Calculated properties

Na$_2$PtH$_2$ in I4/mmm | anisotropic Eliashberg theory in r2SCAN | superconducting transition temperature from anisotropic Eliashberg theory with the r2SCAN functional: 0.0 K
YC$_2$ in C2/m | anisotropic Eliashberg theory in r2SCAN | superconducting transition temperature from anisotropic Eliashberg theory with the r2SCAN functional: 0.0 K [experiment: YC2 (I4/mmm): superconducting temperature 4.02 K (at the onset of a sharp transition, on a heat-treated sample)]
Th2Ge in I4/mcm | anisotropic Eliashberg theory in r2SCAN | superconducting transition temperature from anisotropic Eliashberg theory with the r2SCAN functional: 0.0 K
CaTc$_2$Si$_2$ in I4/mmm | anisotropic Eliashberg theory in r2SCAN | superconducting transition temperature from anisotropic Eliashberg theory with the r2SCAN functional: 8.7 K
Zr$_2$Al$_3$ in Fdd2 | anisotropic Eliashberg theory in r2SCAN | superconducting transition temperature from anisotropic Eliashberg theory with the r2SCAN functional: 0.0 K
CaSiH in R-3m | anisotropic Eliashberg theory in r2SCAN | superconducting transition temperature from anisotropic Eliashberg theory with the r2SCAN functional: 0.2 K
Nb$_6$AlTe in Pm-3 | anisotropic Eliashberg theory in r2SCAN | superconducting transition temperature from anisotropic Eliashberg theory with the r2SCAN functional: 23.7 K
MgAl$_2$B$_6$ in P6/mmm | anisotropic Eliashberg theory in r2SCAN | superconducting transition temperature from anisotropic Eliashberg theory with the r2SCAN functional: 0.0 K
MgRhTe in F-43m | anisotropic Eliashberg theory in r2SCAN | superconducting transition temperature from anisotropic Eliashberg theory with the r2SCAN functional: 0.7 K
Cs2AgGeBr4Cl2 in I4/mmm | anisotropic Eliashberg theory in r2SCAN | superconducting transition temperature from anisotropic Eliashberg theory with the r2SCAN functional: 7.2 K
Zr3NbGa2 in P-3m1 | anisotropic Eliashberg theory in r2SCAN | superconducting transition temperature from anisotropic Eliashberg theory with the r2SCAN functional: 4.8 K
Ti$_5$AlC$_3$H in R3m | anisotropic Eliashberg theory in r2SCAN | superconducting transition temperature from anisotropic Eliashberg theory with the r2SCAN functional: 0.2 K